Computed values

| compound | symmetry | system | theory | result | expt. |
|---|---|---|---|---|---|
| Al2B | #164 | - | HSE06 | theoretical band gap 0.00 eV | - |
| KLiGeCl6 | F-43m | - | HSE06 | theoretical minimum direct band gap 3.313 eV | - |
| BaPbBO3Br | #143 | -2.4% biaxial strain in the (0001) plane | r2SCAN | lowest zone-centre optic mode frequency (negative when imaginary) 28.58 cm^-1; average electronic part of the relative permittivity 3.156; long-wavelength index of refraction (isotropic average) 1.777; birefringence (n_e − n_o) -0.005 | - |
| HfZrPtSe6 | P3m1 | -1% biaxial strain in the (0001) plane | HSE06 | theoretical minimum direct band gap 1.513 eV | - |
| hcp Pb | - | started as hcp | PBEsol | transverse sound velocity v_t of the polycrystalline aggregate 1.079 km s⁻¹; Θ_D (elastic) 117.0 K | Pb (Fm-3m): transverse speed of sound 700 m/s (293 K); Pb (phase not stated): Debye temperature 88 K (14 to 573 K, calorimetric, mean value fitted over temperature range) |
| K2TlInI4 | #10 | - | r2SCAN50 | theoretical band gap 5.46 eV | - |
| Sn4Si3C | P3m1 | +2.25% biaxial strain in the (0001) plane, other dimensions held | r2SCAN | lowest zone-centre optic mode frequency (negative when imaginary) 47.93 cm^-1 | - |
| NbWRu6Si4 | #139 | at 2 GPa | r2SCAN | lowest zone-centre optic mode frequency (negative when imaginary) 48.75 cm^-1 | - |
| IrIn2 | #12 | +4.5% biaxial strain in the (001) plane | MACE-MPA-0 (machine-learned potential) | V/N 21.6 Å³/atom | - |
| Ag2InO4 | #88 | - | MACE-MPA-0 (machine-learned potential) | V/N 12.4 Å³/atom | - |
| BaInAl3 | #22 | - | PBEsol | highest Gamma-point phonon wavenumber of the calculated cell 349.2 cm^-1 | - |
| InAlO3 | #155 | - | PET-MAD-S 1.6+D3(BJ) (machine-learned potential) | lowest zone-centre optic mode frequency (negative when imaginary) 160.5 cm^-1; κ_l,avg (300 K) 10.21 W m-1 K-1; κ_ph(300 K) perpendicular to the c axis 10.36 W m-1 K-1; lattice thermal conductivity κ_L along c at 300 K 9.919 W m-1 K-1; directionally averaged lattice thermal conductivity at 300 K without isotope scattering 10.22 W m-1 K-1 | - |
| CaHf2Ir2 | #139 | - | PBEsol | DOS near E_F (about ±0.2 eV) 0.640 states/eV per atom; polycrystalline shear modulus in the Voigt-Reuss-Hill approximation 35.63 GPa; Hill-averaged Young's modulus 98.07 GPa; elastic constant C11 162.9 GPa; elastic constant C12 119.9 GPa; elastic constant C13 103.6 GPa | - |
| Cd2HgSe3 | #36 | - | DD-r2SCANH | theoretical band gap 1.18 eV | - |
| AlN | P42/mnm | -1% biaxial strain in the (110) plane | PBEsol | V/N 10.7 Å³/atom | unstrained AlN (P63mc): volume 10.43 Å³/atom (diffraction) |
| SrCaPt2Ga | #5 | - | r2SCAN+SOC | theoretical band gap 0.00 eV | - |